TiNiSi-type LaPtSn: theory against experiment

### Volume
| source | value | notes |
|---|---|---|
| GGA-PBEsol | 23.38 Å³/atom | calculated |
| PET-OMat-S (machine-learned potential) | 24.41 Å³/atom | calculated |
| r²SCAN+rVV10 | 23.83 Å³/atom | calculated |
| r2SCAN meta-GGA | 24.17 Å³/atom | calculated |
| GGA-PBE | 24.46 Å³/atom | calculated |
| measured | 23.63 Å³/atom | diffraction |